{"compound": "yttrium sesquiselenide", "space_group": "C2/c", "method": "r2SCAN+rVV10 shifted to the HSE06 gap", "refractive index n_b at 589 nm": 2.78, "principal refractive index at 589 nm (6° from a)": 2.81, "n(589 nm) nearly ⊥ ab": 2.84}
{"compound": "Al6ScZr2", "space_group": "P6/mmm", "method": "DFT (r2SCAN)", "⟨q_Bader⟩(Sc) [e]": 1.35, "⟨q_Bader⟩(Zr) [e]": 1.07, "⟨q_Bader⟩(Al) [e]": -0.58}
{"compound": "LiN4Sr2Tc", "space_group": "P21/m", "method": "DFT (r2SCAN)", "heat of formation [eV/atom]": -0.91}
{"compound": "F6FrTa", "space_group": "R-3", "method": "DFT (r2SCAN)", "electron effective mass [m₀]": 26.00}
{"compound": "Hf2PSe", "space_group": "R3m", "method": "DFT (r2SCAN)", "calculated E_g [eV]": 0.00}
{"compound": "gamma-tantalum oxide nitride", "method": "GW (G0W0@r2SCAN)", "calculated E_g [eV]": 3.50, "experiment": "optical gap = 2.15 eV (roughly, at an unstated temperature)"}
{"compound": "Pd3S2Sb2", "space_group": "I213", "method": "DFT (r2SCAN)", "L* value": 77, "CIELAB red-green coordinate a*": 2, "color parameter b*": 3, "CIELAB chroma C*": 3}
{"compound": "LaPuS4Tl2", "space_group": "P2/m", "method": "r2SCAN+rVV10", "Pu–S nearest-neighbor distance [Å]": 2.81, "La–S nearest-neighbor distance [Å]": 2.88, "Tl–S nearest-neighbor distance [Å]": 3.21}
{"compound": "CdO4V2", "space_group": "I41/a", "method": "r2SCAN+U", "net spin moment [μB per atom]": 0.00}
{"compound": "Ag3In(AsO4)2", "space_group": "C2/m", "method": "DFT (r2SCAN)", "electron effective mass [m₀]": 0.31}
{"compound": "BaSn2Te3", "space_group": "C2/c", "method": "r2SCAN+rVV10", "bandgap pressure coefficient α_P [meV/GPa]": -139, "calculated dE_g/d ln V [eV]": 4.10, "calculated direct-gap volume deformation potential a_V [eV]": 3.90, "bulk modulus B [GPa]": 29.5}
{"compound": "AgPtRu", "space_group": "P4/nmm", "method": "DFT (r2SCAN)", "reflectance (λ = 450 nm) [%]": 68, "reflectance (λ = 550 nm) [%]": 77, "reflectance (λ = 633 nm) [%]": 75, "reflectance (λ = 650 nm) [%]": 75}